First-principles data

orthorhombic MnSnSb (space group Fmmm) by DFT (r2SCAN) → shear modulus 23.7 GPa, modulus of elasticity 62.6 GPa, Poisson's ratio 0.32, crystal density 7.56 g/cm3, bulk modulus under hydrostatic loading 58.7 GPa, universal anisotropy 2.3
orthorhombic CaIrZnSn (space group Amm2) by DFT (r2SCAN) → shear modulus 30.5 GPa, modulus of elasticity 79.7 GPa, Poisson's ratio 0.30, crystal density 8.34 g/cm3, bulk modulus under hydrostatic loading 64.2 GPa, universal anisotropy 1.4
Ta2Pt9Cu (space group P4/mmm) by DFT (r2SCAN) → shear modulus 100 GPa, modulus of elasticity 267 GPa, Poisson's ratio 0.33, crystal density 19.8 g/cm3, bulk modulus under hydrostatic loading 261 GPa, universal anisotropy 0.42
La4Pt3Cu (space group Pm) by DFT (r2SCAN) → shear modulus 19.5 GPa, modulus of elasticity 54.0 GPa, Poisson's ratio 0.38, crystal density 9.90 g/cm3, bulk modulus under hydrostatic loading 77.6 GPa, universal anisotropy 0.31
Nb3V8W (space group P3m1) by DFT (r2SCAN) → shear modulus 66.1 GPa, modulus of elasticity 179 GPa, Poisson's ratio 0.36, crystal density 8.13 g/cm3, bulk modulus under hydrostatic loading 208 GPa, universal anisotropy 0.09
triclinic C₁₅H₁₃MnNO₅ (space group P-1) by r2SCAN+rVV10 → shear modulus 11.2 GPa, modulus of elasticity 29.0 GPa, Poisson's ratio 0.29, crystal density 1.65 g/cm3, bulk modulus under hydrostatic loading 19.5 GPa, universal anisotropy 2.9
BaScPuO6 (space group P-31c) by DFT (r2SCAN) → shear modulus 32.0 GPa, modulus of elasticity 85.0 GPa, Poisson's ratio 0.33, crystal density 5.80 g/cm3, bulk modulus under hydrostatic loading 73.9 GPa, universal anisotropy 1.2
tetragonal Pt₂NiGa (space group I4/mmm) by DFT (r2SCAN) → shear modulus 76.4 GPa, modulus of elasticity 205 GPa, Poisson's ratio 0.34, crystal density 15.6 g/cm3, bulk modulus under hydrostatic loading 217 GPa, universal anisotropy 0.52
tetragonal TaRuRhGe (space group I-4m2) by DFT (r2SCAN) → shear modulus 66.7 GPa, modulus of elasticity 184 GPa, Poisson's ratio 0.38, crystal density 12.9 g/cm3, bulk modulus under hydrostatic loading 253 GPa, universal anisotropy 3.2
Cr2GaC (space group P63/mmc) by DFT (r2SCAN) → shear modulus 94.5 GPa, modulus of elasticity 232 GPa, Poisson's ratio 0.23, crystal density 6.50 g/cm3, bulk modulus under hydrostatic loading 143 GPa, universal anisotropy 0.04; vs expt.: density = 6.81 g/cm³ (theoretical density from lattice parameters), bulk modulus = 188 GPa (powder, synchrotron XRD in a diamond anvil cell to 50 GPa)
Y3Mg3Zn8 (space group Immm) by DFT (r2SCAN) → shear modulus 35.3 GPa, modulus of elasticity 90.3 GPa, Poisson's ratio 0.28, crystal density 5.35 g/cm3, bulk modulus under hydrostatic loading 67.9 GPa, universal anisotropy 2.5
zinc-blende BP (space group F-43m) by DFT (r2SCAN) → shear modulus 174 GPa, modulus of elasticity 388 GPa, Poisson's ratio 0.12, crystal density 2.97 g/cm3, bulk modulus under hydrostatic loading 169 GPa, universal anisotropy 0.12; vs expt.: shear modulus = 136 GPa, Young's modulus = 324 GPa, Poisson's ratio = 0.15 (polycrystal, derived from nanoindentation modulus and X-ray bulk modulus), density = 2.97 g/cm³ (cubic), bulk modulus = 173 GPa
orthorhombic Ba₃FeO₅ (space group Pnma) by r2SCAN+U → shear modulus 29.2 GPa, modulus of elasticity 76.3 GPa, Poisson's ratio 0.31, crystal density 5.76 g/cm3, bulk modulus under hydrostatic loading 65.2 GPa, universal anisotropy 0.18
orthorhombic Y₂Nb₃Ge₄ (space group Pnma) by DFT (r2SCAN) → shear modulus 90.4 GPa, modulus of elasticity 221 GPa, Poisson's ratio 0.23, crystal density 7.29 g/cm3, bulk modulus under hydrostatic loading 134 GPa, universal anisotropy 0.04
CuMgP2O7 (space group P-1) by DFT (r2SCAN) → shear modulus 63.3 GPa, modulus of elasticity 162 GPa, Poisson's ratio 0.28, crystal density 3.69 g/cm3, bulk modulus under hydrostatic loading 116 GPa, universal anisotropy 1.0
trigonal MgZrSb₂ (space group P-3m1) by r2SCAN+rVV10 → shear modulus 37.7 GPa, modulus of elasticity 95.4 GPa, Poisson's ratio 0.26, crystal density 5.89 g/cm3, bulk modulus under hydrostatic loading 67.5 GPa, universal anisotropy 0.55
tetragonal CuAg₂Au₅ (space group I4/mmm) by DFT (r2SCAN) → shear modulus 28.0 GPa, modulus of elasticity 78.8 GPa, Poisson's ratio 0.41, crystal density 15.7 g/cm3, bulk modulus under hydrostatic loading 140 GPa, universal anisotropy 0.89
monoclinic AgAsSeS (space group Pm) by DFT (r2SCAN) → shear modulus 14.5 GPa, modulus of elasticity 38.8 GPa, Poisson's ratio 0.34, crystal density 5.48 g/cm3, bulk modulus under hydrostatic loading 37.6 GPa, universal anisotropy 1.0
tetragonal Nb₅CrRu₄ (space group P4/mmm) by DFT (r2SCAN) → shear modulus 79.8 GPa, modulus of elasticity 215 GPa, Poisson's ratio 0.35, crystal density 9.79 g/cm3, bulk modulus under hydrostatic loading 233 GPa, universal anisotropy 0.29
Hf4GaP (space group I422) by DFT (r2SCAN) → shear modulus 102 GPa, modulus of elasticity 247 GPa, Poisson's ratio 0.21, crystal density 12.2 g/cm3, bulk modulus under hydrostatic loading 143 GPa, universal anisotropy 0.06
monoclinic Pd₂Ag₂Ga₇ (space group C2/m) by DFT (r2SCAN) → shear modulus 27.8 GPa, modulus of elasticity 76.1 GPa, Poisson's ratio 0.37, crystal density 8.39 g/cm3, bulk modulus under hydrostatic loading 93.7 GPa, universal anisotropy 1.3
MnSbO4 (space group Pbcn) by r2SCAN+U → shear modulus 72.0 GPa, modulus of elasticity 189 GPa, Poisson's ratio 0.31, crystal density 5.98 g/cm3, bulk modulus under hydrostatic loading 167 GPa, universal anisotropy 0.53
cubic MgHfRuPt (space group F-43m) by DFT (r2SCAN) → shear modulus 91.0 GPa, modulus of elasticity 234 GPa, Poisson's ratio 0.28, crystal density 12.8 g/cm3, bulk modulus under hydrostatic loading 179 GPa, universal anisotropy 0.01
monoclinic LiYSiO₄ (space group P2₁/c) by DFT (r2SCAN) → shear modulus 57.3 GPa, modulus of elasticity 148 GPa, Poisson's ratio 0.29, crystal density 3.76 g/cm3, bulk modulus under hydrostatic loading 119 GPa, universal anisotropy 0.25
tetragonal La₂Ni₃ZnSi₄ (space group P-4m2) by DFT (r2SCAN) → shear modulus 72.4 GPa, modulus of elasticity 182 GPa, Poisson's ratio 0.25, crystal density 6.34 g/cm3, bulk modulus under hydrostatic loading 123 GPa, universal anisotropy 0.38
tetragonal GaSnS₂ (space group I4/mcm) by DFT (r2SCAN) → shear modulus 13.3 GPa, modulus of elasticity 36.1 GPa, Poisson's ratio 0.36, crystal density 4.36 g/cm3, bulk modulus under hydrostatic loading 41.4 GPa, universal anisotropy 3.9
trigonal In₂TeO₆ (space group P321) by DFT (r2SCAN) → shear modulus 68.2 GPa, modulus of elasticity 180 GPa, Poisson's ratio 0.32, crystal density 6.76 g/cm3, bulk modulus under hydrostatic loading 165 GPa, universal anisotropy 0.15
Cu2HgSiS4 (space group Pmn21) by DFT (r2SCAN) → shear modulus 30.4 GPa, modulus of elasticity 80.8 GPa, Poisson's ratio 0.33, crystal density 5.23 g/cm3, bulk modulus under hydrostatic loading 79.1 GPa, universal anisotropy 0.26; vs expt.: density = 5.218 g/cm³ (wurtz-stannite, 300 K, X-ray)
monoclinic Nd₂SiO₅ (space group P2₁/c) by DFT (r2SCAN) → shear modulus 53.2 GPa, modulus of elasticity 138 GPa, Poisson's ratio 0.30, crystal density 5.95 g/cm3, bulk modulus under hydrostatic loading 97.7 GPa, universal anisotropy 2.7
monoclinic C₇H₅NO₅Pb (space group P2₁/c) by r2SCAN+rVV10 → shear modulus 9.6 GPa, modulus of elasticity 26.0 GPa, Poisson's ratio 0.36, crystal density 3.34 g/cm3, bulk modulus under hydrostatic loading 26.3 GPa, universal anisotropy 4.6
tetragonal InTiMoO₆ (space group P4₂nm) by r2SCAN+U → shear modulus 94.1 GPa, modulus of elasticity 247 GPa, Poisson's ratio 0.31, crystal density 5.70 g/cm3, bulk modulus under hydrostatic loading 218 GPa, universal anisotropy 1.1
orthorhombic Gd₃BiO₇ (space group Cmcm) by DFT (r2SCAN) → shear modulus 78.3 GPa, modulus of elasticity 201 GPa, Poisson's ratio 0.28, crystal density 8.35 g/cm3, bulk modulus under hydrostatic loading 153 GPa, universal anisotropy 0.02